Calculated properties

rhombohedral Al4C3 (space group R-3m), neutral C vacancy (6-fold site), 49-atom cell by WC → calculated widest band gap in the vicinity of the Fermi level 0.517 eV, calculated energy gap between occupied and unoccupied states 0.258 eV [lab value: undoped Al4C3 (R-3m): band gap = 2.0 eV (approximate value)]
ordered Ge$_{0.75}$Si$_{0.25}$ (space group P6$_3$mc, No. 186), (0001) biaxial strain, ε$_∥$ = -1.6% by HSE → calculated widest band gap in the vicinity of the Fermi level 0.809 eV, calculated energy gap between occupied and unoccupied states 0.809 eV
ordered GaP$_{0.25}$As$_{0.75}$ (space group Pm, No. 6) by optB88-vdW → calculated widest band gap in the vicinity of the Fermi level 0.735 eV, calculated energy gap between occupied and unoccupied states 0.735 eV [lab value: GaP0.25As0.75 (alloy, F-43m): band gap = 1.72 eV (film, photoluminescence)]
Sb$_6$SeTe$_8$ (space group P1, No. 1) by HSE → calculated widest band gap in the vicinity of the Fermi level 0.617 eV, calculated energy gap between occupied and unoccupied states 0.617 eV
GaSSeTl, Cd replacing Tl in a sheet, x_Cd = 25% by PBE+D3(BJ) → calculated widest band gap in the vicinity of the Fermi level 0.592 eV, calculated energy gap between occupied and unoccupied states 0.000 eV
4H-SiC (space group P63mc), neutral O interstitial, under -0.75% of biaxial strain in the (0001) plane, 32-atom cell by HSE03 → calculated widest band gap in the vicinity of the Fermi level 2.321 eV, calculated energy gap between occupied and unoccupied states 2.321 eV [lab value: undoped SiC (4H, P63mc): band gap = 3.23 eV (approximate)]
Bi$_2$O$_2$S (space group Fmmm, No. 69), neutral S-site vacancy, supercell of 25 atoms by GGA-PBEsol → calculated widest band gap in the vicinity of the Fermi level 0.693 eV, calculated energy gap between occupied and unoccupied states 0.000 eV
HfZrS2Se2 (space group P3m1), Cl substituting for S (next to 3 Zr), 1 in 8 by DFT-LDA → calculated widest band gap in the vicinity of the Fermi level 0.232 eV, calculated energy gap between occupied and unoccupied states 0.000 eV
ClCs (space group Cmmm, No. 65), neutral Cl-site vacancy, biaxial ε$_∥$ = -3% on (110), 32 atoms/cell by GGA-PBE → calculated widest band gap in the vicinity of the Fermi level 4.231 eV, calculated energy gap between occupied and unoccupied states 0.493 eV [lab value: undoped ClCs (Pm-3m): band gap = 8.3 eV]
AlGa$_2$O$_6$Sc (space group R3, No. 146), neutral antisite Al on the Sc sublattice, supercell of 40 atoms by rev-vdW-DF2 → calculated widest band gap in the vicinity of the Fermi level 3.774 eV, calculated energy gap between occupied and unoccupied states 3.774 eV
ordered Ge$_{0.3}$Si$_{0.7}$ (space group Imm2, No. 44), As replacing Si (site 2 of 4), x_As = 7.14% by GGA-PBEsol (remark: doubtful: the k-points may have missed a band edge, or a crossing of bands) → calculated widest band gap in the vicinity of the Fermi level 0.335 eV [lab value: Ge0.3Si0.7 (alloy, amorphous): optical gap = 1.5 eV (film, hydrogenated (a-Si1-xGex:H))]
O$_8$Si$_3$Ti (space group Cmmm, No. 65), neutral O-site vacancy (site 3 of 3), supercell of 24 atoms by DFT-LDA → calculated widest band gap in the vicinity of the Fermi level 1.084 eV, calculated energy gap between occupied and unoccupied states 0.210 eV
Ba$_2$O$_6$ScTa (space group Amm2, No. 38), P replacing O (next to 2 Ta), substitution level 1/18 by GGA-PBE → calculated widest band gap in the vicinity of the Fermi level 1.173 eV, calculated energy gap between occupied and unoccupied states 0.000 eV [lab value: undoped Ba2O6ScTa (Fm-3m): band gap = 4.66 eV (powder, diffuse reflectance)]
ordered W$_{0.5}$Mo$_{0.5}$S$_{1.5}$Se$_{0.5}$ (space group P3m1, No. 156), Ta replacing W, substitution level 1/4 by DFT-LDA → calculated widest band gap in the vicinity of the Fermi level 0.541 eV, calculated energy gap between occupied and unoccupied states 0.000 eV
Sr2PbO4-type Cd$_2$O$_4$Sn, Al replacing Cd, substitution level 1/8 by GGA-PBE → calculated widest band gap in the vicinity of the Fermi level 0.340 eV, calculated energy gap between occupied and unoccupied states 0.000 eV
ordered Sn$_{1.5}$Ge$_{1.5}$N$_4$ (space group R3, No. 146), S replacing N (next to 3 Sn), substitution level 1/16 by GGA-PBEsol → calculated widest band gap in the vicinity of the Fermi level 0.335 eV, calculated energy gap between occupied and unoccupied states 0.000 eV